Q: What does r2SCAN+D3(BJ)-ATM give for Ca4PBiBr2 (P2/m)?
A: The formation energy is -1.70 eV per atom.

Q: What does SevenNet-l3i5 (machine-learned potential) give for ZnSr2O3 (Immm)?
A: The formation energy is -2.24 eV per atom.

Q: What does N12 give for Cu3Se2 (R32)?
A: The formation energy is -0.10 eV per atom.
As measured, Cu3Se2 (P-421m) has a formation enthalpy of -98.9 kJ/mol (powder, 298.15 K, calorimetry).

Q: What does r2SCAN give for BiAuS2 (R-3m)?
A: The formation energy is -0.27 eV per atom.